Simulation summary

According to GGA-PBE, zirconium tin carbide (Zr5Sn3C) in P63/mcm has a cell volume per atom of 20 Å3/atom. Experimentally, Zr5Sn3C (P63/mcm) has a volume of 19.82 Å³/atom (diffraction). According to r²SCAN, Li8Ta8OS15 in P3m1 has a cell volume per atom of 15 Å3/atom. According to r2SCAN+rVV10, PtBrCl in P-1 has a cell volume per atom of 24 Å3/atom. According to r²SCAN, TiMo2N2 in R-3m has a cell volume per atom of 11 Å3/atom.